Calculated properties

Compound  Space group  System  lab value  Method  Computed electronic band gap [eV]
Cu3Sn  P63/mmc  -  Cu3Sn (Cmcm): band gap = 0 eV (metallic, no gap)  r²SCAN+SOC  0.00
Mg3SSe2 (11-20)  P3m1, trigonal  film 6.2 angstroms in thickness  -  HSE06@PBE  3.60
stishovite (silica)  P4_2/mnm, tetragonal  -  optical gap = 8.75 eV (single crystal, 290 K, optical absorption threshold)  PBE0  8.23
Ge2SiN4  P21/m  (010) surface, 7.6 Å film  -  LDA  0.94
zinc-blende aluminum phosphide  -  -  band gap = 2.45 eV (300 K)  GW (G₀W₀@PBE)  2.24
VTaC2  P4/mmm, tetragonal  -  -  WC  0.00
Bi3SbTe6  Cm, monoclinic  -  -  HSE06  0.44
Ga2AlBAs4  Pm, monoclinic  -  -  HSE06@PBE  1.16
ilmenite-type ZnTiO3  R-3  (0001) surface, 18.4 Å film  bulk ZnTiO3 (R-3): band gap = 3.1 eV  HSEsol  4.80
BiSb3S3Te3  Cm  sheet, 1 layer  -  HSE06@PBE  1.21
LaNiSi2 (001)  Cmcm, orthorhombic  film 6.2 angstroms in thickness  -  PBE  0.00
Ga2AlAs3 (11-20)  P3m1, trigonal  film 8.1 angstroms in thickness  -  HSE06  1.76